Calculated properties

Task: estimate the HSE06 hybrid DFT result for Se substituting for Cl (4-fold site) in RbAuCl4 (space group C2/c) (1 in 24).
Answer: unit-cell parameter a 12.59 angstrom, b-axis lattice constant 6.068 angstrom, lattice parameter c 10.43 angstrom, mean dopant–nearest-neighbour distance 2.382 angstrom and volumetric strain based on volume per atom 1.525 %

In experiments on AlN (Fm-3m), a = 4.045 Å (powder).
Q: What does DFT (PBEsol) give for AlN (space group Fm-3m)?
A: The unit-cell parameter a is 4.045 angstrom.

Q: What does DFT (PBEsol) give for Sn substituting for Bi (12-fold site) in Ba2GaBi5 (space group I4mm) (1 in 20)?
A: The unit-cell parameter a is 6.963 angstrom, the lattice parameter c is 10.66 angstrom, the avg. dopant–NN distance (12 neighbors) is 3.701 angstrom and the volumetric strain based on volume per atom is 1.065 %.

Task: estimate the r2SCAN meta-GGA result for a Ge atom occupying an In lattice site (Ge_In) in PtInAgO4 (space group Imma, orthorhombic) (1 in 4).
Answer: unit-cell parameter a 6.357 angstrom, b-axis lattice constant 6.433 angstrom, lattice parameter c 9.013 angstrom, avg. dopant–NN distance (6 neighbors) 1.930 angstrom and volumetric strain based on volume per atom -2.507 %

Q: What does r2SCAN meta-GGA give for a Ca atom occupying a Mg lattice site (Ca_Mg) (7-fold site) in Sn3Mg6Ba2 (space group P31m, trigonal) (1 in 18)?
A: The unit-cell parameter a is 8.944 angstrom, the lattice parameter c is 4.846 angstrom, the avg. dopant–NN distance (7 neighbors) is 3.247 angstrom and the volumetric strain based on volume per atom is 1.659 %.

Q: What does r2SCAN meta-GGA give for an Y atom occupying a Hf lattice site (Y_Hf) (13-fold site) in AuRhHf4 (space group P4/mmm, tetragonal) (1 in 16)?
A: The unit-cell parameter a is 3.249 angstrom, the lattice parameter c is 11.21 angstrom, the avg. dopant–NN distance (13 neighbors) is 3.115 angstrom and the volumetric strain based on volume per atom is 1.296 %.

Task: estimate the r2SCAN+rVV10 result for a Ru atom occupying a S lattice site (Ru_S) (site 2 of 3) in HfS3 (space group P2_1/m, monoclinic) (8.33% Ru).
Answer: unit-cell parameter a 5.194 angstrom, b-axis lattice constant 3.633 angstrom, lattice parameter c 8.860 angstrom, mean dopant–nearest-neighbour distance 2.242 angstrom and volumetric strain based on volume per atom 1.935 %

Q: What does r2SCAN meta-GGA give for a Si atom occupying a N lattice site (Si_N) (next to 4 In) in ordered In0.8Ga0.2N (space group I-4, tetragonal) (1 in 15)?
A: The unit-cell parameter a is 7.862 angstrom, the lattice parameter c is 4.937 angstrom, the avg. dopant–NN distance (4 neighbors) is 2.471 angstrom and the volumetric strain based on volume per atom is 4.129 %.